Calculated properties

[PBE] Ge5STe4 (Cm), (010) surface, 6.1 Å film: conduction band minimum below the vacuum level = 4.23 eV
[PBE] wurtzite aluminum nitride(112̄0) surface (P6₃mc), t_film = 7.8 Å: surface energy γ = 2.23 J m⁻²
[r2SCAN] antiperovskite Co₃InN: D(E) averaged from about 0.4 eV below to about 0.4 eV above E_F = 0.407 states/eV per atom, spin polarization near the Fermi level = -54.39 %, highest spin moment of any atom = 1.083 μ_B
[PBE] 4H-SiC (P63mc): cell volume per atom = 10.5 Å³ per atom [observed: SiC (R3m): volume 10.34 Å³/atom (diffraction)]
[r2SCAN] VTaNbC₃ (P3m1), neutral antisite Ta on the Nb sublattice (Ta_Nb), 24-atom cell, μ_i = μ_i(pure element): formation enthalpy = -0.12 eV
[r²SCAN+D3(BJ)] CdI2-type MgBr2 (P-3m1), sheet, 1 layer: conduction band minimum below the vacuum level = 1.97 eV
[PBE0@PBE] LaNbO₄ (lanthanum niobate) (I4₁/a): calculated direct band gap = 6.954 eV [observed: LaNbO4 (monoclinic fergusonite, C2/c): band gap 4.35 eV (powder, UV-vis diffuse reflectance)]
[r2SCAN] PdNiSi₂ (Pmm2), C atom occupying a Si lattice site (C_Si) (next to 2 Ni, 4 Pd and 4 Si), dopant: C, 12.5%: D(E) averaged from about 0.4 eV below to about 0.4 eV above E_F = 0.301 states/eV per atom
[HSE06@PBE] ZrHfO4 (P21/m), (010) surface, 3.4 Å film: calculated bandgap = 6.29 eV
[SevenNet-0+D3(BJ) (machine-learned potential)] Ca3SiO (Imma): cell volume per atom = 20.3 Å³ per atom [observed: Ca3SiO (Pnma): volume 20.98 Å³/atom (diffraction)]
[PBEsol] ordered Ge₁.₅Si₁.₅N₄ (P6̄), Sb atom occupying a Ge lattice site (Sb_Ge), 1-in-6 replacement: lattice parameter along the a axis = 7.877 Å, c = 3.039 Å, ⟨d⟩ from the doped site to its 4 NNs = 2.045 Å
[MACE-MPA-0 (machine-learned potential)] wolframite-type ScTaO4 (P2/c): cell volume per atom = 12.0 Å³ per atom
[LDA] C49 titanium disilicide(001) surface (Cmcm), t_film = 8.8 Å: surface energy γ = 1.93 J m⁻²
[PBEsol] Ga2AlP3 (P3m1), (11-20) surface, 5.8 Å film: average nearest-neighbor distance = 2.336 Å, vertical distance between the film's topmost and bottommost nuclei = 4.266 Å, min. internuclear distance = 2.316 Å
[PET-OMat-S (machine-learned potential)] ordered Al₀.₅In₀.₅As₀.₂₅Sb₀.₇₅ (Cmm2): E_form = -0.16 eV atom⁻¹
[PET-OMAD-S (machine-learned potential)] AlSb (F-43m): E_form = -0.12 eV atom⁻¹ [observed: formation enthalpy -50.4 kJ/mol]
[HSE06@PBE] wurtzite GaSb (P63mc), (10-10) surface, 7.5 Å film: IP = 4.79 eV [observed: GaSb (F-43m): ionisation energy 4.76 eV]
[SevenNet-0 (machine-learned potential)] Y2GeSiO7 (Cm): Voigt–Reuss–Hill shear modulus = 49.45 GPa, E_VRH = 131.6 GPa
[PBE] Ta₂WSi₆, (001)-oriented slab, ~13 Å slab cut parallel to {0001} of the hexagonal parent structure, with V occupying the outermost Ta sites: electron work function = 4.30 eV
[PBEsol] In₂GaAs₂Sb (P3m1), neutral antisite As on the Sb sublattice (As_Sb), 24-atom cell, μ_i = μ_i(pure element): formation enthalpy = -0.43 eV
[SevenNet-l3i5 (machine-learned potential)] AlIn3PAs3 (Amm2): B_0 = 56 GPa
[LDA] Si3C (R-3m), neutral Si vacancy (next to 3 C), 32-atom cell, Si-rich: formation enthalpy = 3.96 eV
[r2SCAN] ordered Ta₀.₅Nb₀.₅Ru₃ (P4/mmm), Pd atom occupying a Ru lattice site (Pd_Ru) (next to 8 Ru and 4 Ta), 1-in-24 replacement: D(E) averaged from about 0.4 eV below to about 0.4 eV above E_F = 1.035 states/eV per atom
[vdW-DF-cx] LuNaSSe (I4₁md) (remark: doubtful: it includes the strain energy of another functional's geometry): E_form = -1.84 eV atom⁻¹